[HSE06] ordered Ba0.5Ca0.5As [P-6m2], -2% axial strain in the [1-100] direction: unit-cell parameter a = 4.717 Å, c lattice constant = 6.391 Å, calculated density = 4.352 g/cm^3, avg. NN distance rNN = 2.848 Å, shortest As–neighbor distance in the first coordination shell = 2.527 Å, longest As–X distance (X = first-shell neighbor) = 2.527 Å
[r2SCAN] zincblende gallium nitride [F-43m]: unit-cell parameter a = 4.507 Å, calculated density = 6.074 g/cm^3, avg. NN distance rNN = 1.952 Å, average distance d_avg from Ga to the 4 nearest atoms = 1.952 Å [experiment: a = 4.531 Å (zincblende), density = 6.095 g/cm³ (zincblende)]
[HSE06] MgCu2SiSTe3 [Cm]: unit-cell parameter a = 8.416 Å, lattice constant b = 8.471 Å, c lattice constant = 7.021 Å, calculated density = 4.849 g/cm^3, avg. NN distance rNN = 2.383 Å, lattice angle β of the conventional cell = 125.6 degrees
[r2SCAN] Y2SSe2 [Immm]: unit-cell parameter a = 3.987 Å, lattice constant b = 5.671 Å, c lattice constant = 12.34 Å, calculated density = 4.377 g/cm^3, avg. NN distance rNN = 2.798 Å, shortest Y–neighbor distance in the first coordination shell = 2.771 Å
[HSE06] AlGe2Sb [I-42d], +0.8% biaxial strain in the (001) plane: unit-cell parameter a = 5.993 Å, c lattice constant = 11.90 Å, calculated density = 4.570 g/cm^3, avg. NN distance rNN = 2.551 Å, shortest Ge–neighbor distance in the first coordination shell = 2.511 Å, longest Ge–X distance (X = first-shell neighbor) = 2.671 Å
[r2SCAN] stannite copper cadmium tin sulfide: unit-cell parameter a = 5.582 Å, c lattice constant = 10.88 Å, calculated density = 4.764 g/cm^3, avg. NN distance rNN = 2.356 Å [experiment: a = 5.593, c = 10.844 Å (powder XRD), density = 4.766 g/cm³ (tetragonal, X-ray density)]
[HSE06] KMg2Cd2P3 [R-3m]: unit-cell parameter a = 4.323 Å, c lattice constant = 35.47 Å, calculated density = 3.517 g/cm^3, avg. NN distance rNN = 2.657 Å
[rVV10] Nb3MoS8 [R3m], +3% biaxial strain in the (0001) plane: unit-cell parameter a = 6.881 Å, c lattice constant = 17.91 Å, calculated density = 4.280 g/cm^3, avg. NN distance rNN = 2.493 Å, shortest Nb–neighbor distance in the first coordination shell = 2.504 Å, longest Nb–X distance (X = first-shell neighbor) = 2.528 Å
[r2SCAN] anti-CdI2-type dititanium oxide: unit-cell parameter a = 2.953 Å, c lattice constant = 4.809 Å, calculated density = 5.109 g/cm^3, avg. NN distance rNN = 2.139 Å [experiment: a = 2.96 Å (anti-CdI2 type, 298 K), density = 5 g/cm³ (hexagonal, X-ray density)]
[r2SCAN] HfSeH2 [I4mm]: unit-cell parameter a = 3.435 Å, c lattice constant = 8.649 Å, calculated density = 8.447 g/cm^3, avg. NN distance rNN = 2.102 Å
[r2SCAN] chalcopyrite ZnGeSb2 [I-42d], -1.5% equibiaxial strain in (001): unit-cell parameter a = 6.027 Å, c lattice constant = 12.33 Å, calculated density = 5.658 g/cm^3, avg. NN distance rNN = 2.621 Å, shortest Ge–neighbor distance in the first coordination shell = 2.648 Å, longest Ge–X distance (X = first-shell neighbor) = 2.648 Å
[r2SCAN] Mg2Y2LuIn [P-3m1], -0.75% equibiaxial strain in (0001): unit-cell parameter a = 5.259 Å, c lattice constant = 6.506 Å, calculated density = 5.500 g/cm^3, avg. NN distance rNN = 3.165 Å, shortest Mg–neighbor distance in the first coordination shell = 3.138 Å, longest Mg–X distance (X = first-shell neighbor) = 3.774 Å
[PBEsol] YPd5Sb [P4/mmm]: unit-cell parameter a = 4.111 Å, c lattice constant = 7.283 Å, calculated density = 10.02 g/cm^3, avg. NN distance rNN = 2.697 Å
[r2SCAN] orthorhombic nickel germanide, +1.6% equibiaxial strain in (010): unit-cell parameter a = 5.368 Å, lattice constant b = 3.392 Å, c lattice constant = 5.903 Å, calculated density = 8.117 g/cm^3, avg. NN distance rNN = 2.334 Å, shortest Ge–neighbor distance in the first coordination shell = 2.334 Å [experiment: NiGe (Pnma): a = 5.4, b = 3.45, c = 5.85 Å (powder, X-ray diffraction, on the paper's own axes)]
[r²SCAN+D3(BJ)] P2Se [P2_1/m]: unit-cell parameter a = 5.284 Å, lattice constant b = 3.376 Å, c lattice constant = 7.435 Å, calculated density = 3.706 g/cm^3, avg. NN distance rNN = 2.269 Å, lattice angle β of the conventional cell = 107.8 degrees
[HSE06] ordered Si0.5Ge0.1Sn0.4 [I-4m2], at 4 GPa: unit-cell parameter a = 4.113 Å, c lattice constant = 29.09 Å, calculated density = 4.643 g/cm^3, avg. NN distance rNN = 2.508 Å, shortest Si–neighbor distance in the first coordination shell = 2.428 Å, longest Si–X distance (X = first-shell neighbor) = 2.545 Å